A sheet of alpha-argentic fluoride in Pbca (layer count 1) was studied in PBE+rVV10L, where its calculated band gap equals 0.0 eV. In experiments on bulk AgF2 (alpha-AgF2, Pbca), the band gap is 2.2 eV (ceramic, spectroscopic ellipsometry).

Within WC, the (1 1 1) face of cubic disilver oxide in Pn-3m (slab thickness = 10.9 Å) is found to have a calculated band gap of 0.4 eV. In the lab, Ag2O (Pn-3m) shows an optical gap of 1.34 eV (roughly, from a Tauc plot that assumes an indirect gap, at an unstated temperature, by diffuse reflectance, on a powder).

Within PBE0@PBE, the (010) surface of Hf3SiO8 in Cmmm (9.9 Å film) is found to have a calculated band gap of 4.8 eV.

polar orthorhombic hafnium(IV) oxide in Pca21 was studied in GGA-PBEsol, where its calculated band gap equals 4.3 eV. Experiment gives HfO2 (phase not stated) a band gap of 5.68 eV.